Calculated properties

Task: estimate the PBE result for CePt2Be4 (space group P42/mnm).
Answer: total magnetic moment per atom 0.0 μ_B/atom

Q: What does r²SCAN give for InTl2Pt4Rb3 (space group Cmmm)?
A: The heat of formation is -0.2 eV per atom.

Task: estimate the r²SCAN result for LaCuO2 (space group P4/nmm).
Answer: atomic volume 14 Å³ per atom
As measured, LaCuO2 (R-3m) has a volume of 18.10 Å³/atom (diffraction).

Task: estimate the PBE result for LaNi4Sn2 (space group I4/mcm).
Answer: heat of formation -0.4 eV per atom

Task: estimate the r²SCAN result for PaBa2TlO6 (space group P21/c).
Answer: calculated band gap 3.0 eV

Task: estimate the HSE06 result for Rb2LiScBr6 (space group Fm-3m).
Answer: calculated direct band gap 4.36 eV

Q: What does r²SCAN give for AuTlS2 (space group C2/m)?
A: The crystal density is 6.97 g/cm^3, the formation energy with respect to competing phases is 50 meV/atom and the cohesive energy per atom is 3.07 eV per atom.

Q: What does r²SCAN linear response, mean field give for CoICl (space group I212121) (transition: Néel)?
A: The mean-field T_N from linear-response exchange constants is 132 K.